alpha-copper indium selenide (110) (slab thickness = 6.1 Å) was studied in WC, where its ionisation energy equals 5.0 eV. Experimentally, CuInSe2 (I-42d) has an ionisation energy of 5.65 eV (single crystal, (011) face, photoelectron spectroscopy). Within LDA, MnP-type zirconium monotelluride (001) (slab thickness = 14.1 Å) is found to have a theoretical band-gap energy of 0.0 eV. Within PBE+D3(BJ), a substitutional bromine impurity at the sulfur site (next to 3 Zr) in MoS4Zr (P-6m2, #187) (sublattice concentration 1/16) is found to have a ΔE_sub of -0.4 eV. MgN8Si2Sn2Zn3 (C2, #5) was studied in vdW-DF2, where its me* equals 0.21 m0. Within PBEsol, a substitutional boron impurity at the carbon site in CGe2Si3 (I-4m2, #119) (sublattice concentration 1/5) is found to have a near-Fermi-level density of states (DOS, window half-width ≈ 0.4 eV) of 0.160 states/eV per atom. AsGa3InP3 (P1, #1) was studied in r2SCAN, where its volume per atom equals 22 Å3/atom. hexagonal lanthanum sesquioxide (11-20) (slab thickness = 9.8 Å) was studied in LDA, where its theoretical minimum vertical band gap equals 2.860 eV. In the lab, La2O3 (C-form, Ia-3) shows an optical gap of 5.6 eV (film, onset of strong absorption, UV absorption edge). A film, in (0001) orientation, of lutetium sesquioxide (Lu2O3) (thickness ≈ 12 Å) was studied in HSE06, where its theoretical band-gap energy equals 5.4 eV. Within PBEsol, fluorite magnesium difluoride (Fm-3m, #225) is found to have a volume per atom of 10 Å3/atom. Measurements on MgF2 (P42/mnm) find a volume of 10.88 Å³/atom (diffraction). Within r2SCAN, pyrochlore La2Hf2O7 (Fd-3m) is found to have a volume per atom of 14 Å3/atom. Within PBEsol, a substitutional phosphorus impurity at the sulfur site in cobalt sulfoantimonide (CoSbS) (P213, #198) (sublattice concentration 1/16) is found to have a unit cell dimension a of 5.755 Å, an avg. dopant–NN distance (4 neighbors) of 2.341 Å and a ΔV_atom/V_atom of -0.083 %. Ba2O3Zn (001) (C2/c, #15) (slab thickness = 12.4 Å) was studied in LDA, where its theoretical minimum vertical band gap equals 2.544 eV. L12 YPt3 (Pm-3m) was studied in PBEsol (remark: doubtful), where its near-Fermi-level density of states (DOS, window half-width ≈ 0.4 eV) equals 0.609 states/eV per atom. Fe3Ni2 (10-11) (R-3m, #166) (slab thickness = 9.9 Å) was studied in PBE (remark: doubtful: it includes the strain energy of another functional's geometry), where its surface energy per unit area equals 2.3 J m-2. Within PBE, As2BaNi2 (001) (C2/m, #12) (slab thickness = 3.9 Å) is found to have a surface energy per unit area of 0.6 J m-2. Te substituting for S (site 4 of 4) in a sheet of Mo3S4Se2 (1 in 12) was studied in r2SCAN+D3(BJ)-ATM, where its theoretical largest spacing between adjacent energy levels near the Fermi level equals 1.673 eV and its theoretical HOMO-LUMO gap equals 1.673 eV.